According to r²SCAN, HfWNb2N4 [P-6m2] has a lowest optical phonon frequency at Γ (imaginary shown as negative) of 74.51 cm^-1. According to GGA-PBEsol, ε-TiH2 has a lowest optical phonon frequency at Γ (imaginary shown as negative) of 1144 cm^-1. At the GGA-PBEsol level, NbSiC2 [#156] shows a lowest optical phonon frequency at Γ (imaginary shown as negative) of 51.51 cm^-1. According to PET-OMAD-S (machine-learned potential), white tin (Sn) has a lowest optical phonon frequency at Γ (imaginary shown as negative) of 40.87 cm^-1. At the EAM (force field) level, B2 MgAg [Pm-3m] (+4.5% biaxial strain in the (001) plane) shows a lowest optical phonon frequency at Γ (imaginary shown as negative) of 201.5 cm^-1. At the GFN1-xTB (tight binding) level, In4P3As [I-42m] shows a lowest optical phonon frequency at Γ (imaginary shown as negative) of 44.12 cm^-1. According to PET-OMat-S (machine-learned potential), D022 TiAl3 (at a pressure of 3 GPa) has a lowest optical phonon frequency at Γ (imaginary shown as negative) of 207.6 cm^-1. According to GGA-PBEsol, YB6 [#221] has a lowest optical phonon frequency at Γ (imaginary shown as negative) of 105.9 cm^-1. At the PET-MAD-S 1.6 (machine-learned potential) level, K2PdF4 [#123] shows a lowest optical phonon frequency at Γ (imaginary shown as negative) of 112.5 cm^-1. At the r²SCAN level, VTaC2 [P-6m2] shows a lowest optical phonon frequency at Γ (imaginary shown as negative) of 252.2 cm^-1. According to GGA-PBEsol, ZnSe (-2% uniaxial deformation along [001]) has a lowest optical phonon frequency at Γ (imaginary shown as negative) of 210.1 cm^-1, an orientation-averaged phonon thermal conductivity at 300 K of 19.59 W m-1 K-1, a κL (⊥ c, 300 K) of 19.72 W m-1 K-1, a lattice thermal conductivity κL along c at 300 K of 19.34 W m-1 K-1 and an average κL at 300 K (isotopically pure) of 20.61 W m-1 K-1. When unstrained ZnSe (F-43m) is measured, the thermal conductivity is 18 W/(m K) (polycrystal, CVD) and the thermal conductivity is 19 W/(m K) (300 K). According to PET-OMat-S (machine-learned potential), HfNbCN [#109] has a lowest optical phonon frequency at Γ (imaginary shown as negative) of 127.8 cm^-1.